| Formula | Space group | System | Method | Remark | Result | lab value |
|---|---|---|---|---|---|---|
| lonsdaleite silicon | - | (11-20) facet, 9.5 Å film, hydrogen-capped | HSE06 hybrid DFT | - | ionization energy 5.16 eV | - |
| CoCuSi4 | R-3m | nickel atom occupying a cobalt lattice site, 1 in 4 | DFT-LDA | doubtful: it includes the strain energy of another functional's geometry | substitutional energy 0.60 eV | - |
| CoNi3 | P63/mmc | - | DFT (PBEsol) | - | lattice parameter along the a axis 4.902 Å; cell length c 4.000 Å; mass density 9.378 g/cm3; mean nearest-neighbour (NN) spacing 2.443 Å; shortest interatomic distance 2.442 Å | - |
| ZrVSe2Te2 | Pm | - | PBE+D3(BJ) | - | volume 23.8 Å³/atom | - |
| δ-AuSn | P63/mmc | (10-10) facet, 3.8 Å film | PET-MAD-S 1.6 (machine-learned potential) | - | γ_surf 0.56 J/m2 | - |
| Sb2Se2Te | R3m | - | PBE+D3(BJ) | - | volume 27.9 Å³/atom | volume = 28.79 Å³/atom (diffraction) |
| Fe3C2 | I4/mmm | (1 1 0) facet, 8.0 Å film | DFT (PBE) | - | mean nearest-neighbour (NN) spacing 1.875 Å; z_max − z_min of the slab's atomic positions 6.160 Å; shortest interatomic distance 1.817 Å | - |
| Ta2Se3S | P3m1 | - | SevenNet-l3i5 (machine-learned potential) | doubtful: it includes the strain energy of another functional's geometry | formation energy -0.83 eV/atom | - |